Simulation summary

Formula & Symmetry & Functional & Volume [Å³/atom] & expt. \\
\hline
SrPb$_2$NdGaTi$_3$O$_{12}$ & P1 & r2SCAN & 12.8 & - \\
PdPtHg$_2$ & Cmcm & r2SCAN & 18.4 & - \\
ScAl$_7$N$_8$ & Cm & r2SCAN+rVV10 & 10.8 & - \\
Ta$_3$NbGeC$_3$S & C2/m & r2SCAN & 13.4 & - \\
Sc$_4$AsS$_3$ & I4/mmm & r2SCAN+rVV10 & 18.2 & - \\
Ag$_6$AuSc$_5$(SeO$_4$)$_{12}$ & C2/m & r2SCAN & 14.7 & - \\
Ca9Sn7Se16 & Pm-3n & r2SCAN+rVV10 & 26.5 & - \\
Pt$_5$Cu$_3$Zn & P$\bar{3}$m1 & r2SCAN & 14.0 & - \\
Ca$_7$AgCu$_6$O$_{12}$Cl$_4$ & Amm2 & r2SCAN+rVV10 & 13.4 & - \\
Hf$_2$N$_2$Po & C2/c & HSE06 & 19.1 & - \\
TiTa2Sb & P4/nmm & r2SCAN & 20.4 & - \\
MgVO$_2$ & R$\bar{3}$m & r2SCAN+U+rVV10 & 9.6 & - \\
Zr$_2$Tl$_2$C & P$\bar{3}$m1 & r2SCAN & 20.0 & - \\
Ca$_2$Ni$_3$O$_8$ & P4$_3$32 & r2SCAN+U+rVV10 & 11.1 & - \\
Ta$_3$AuAl$_2$C & Fd$\bar{3}$m & r2SCAN & 14.8 & - \\
CoOsAl$_2$ & Fm$\bar{3}$m & r2SCAN & 12.6 & - \\
Nd2ReO5 & I4/m & r2SCAN & 14.4 & - \\
Sn2SF2 & I4/mmm & r2SCAN+rVV10 & 18.0 & - \\
orthorhombic ruthenium diboride & - & r2SCAN & 9.0 & volume 8.97 Å³/atom (diffraction) \\
cubic antiperovskite Mg$_3$SbN & - & r2SCAN & 16.4 & - \\
SrMgSbCl & P4/nmm & r2SCAN+rVV10 & 27.7 & - \\
Bi₄GaW₄Ta₉Cs & Pmma, orthorhombic & r2SCAN & 23.5 & - \\
Pt4Ga3Ge4 & P63mc & LDA & 17.0 & - \\
BaSrMgP$_2$ & Cmc2$_1$ & LAK & 29.1 & - \\
barium hexafluorostannate & R$\bar{3}$ & rev-vdW-DF2 & 14.8 & - \\
La$_2$IrTe & R$\bar{3}$m & r2SCAN+rVV10 & 29.9 & - \\
Rb2Ir2PtGe3 & P-42m & r2SCAN & 27.2 & - \\
La$_2$PtGe & P2$_1$/m & r2SCAN & 26.8 & - \\
Cs2Pr6MgBr20 & Fm-3m & r2SCAN+rVV10 & 31.1 & - \\
Ba$_4$GeSi & P4/mmm & r2SCAN & 42.7 & - \\
RbKCuVSe$_4$ & F222 & r2SCAN & 28.8 & - \\
ZrMoN2 & Pnma & r2SCAN & 10.9 & - \\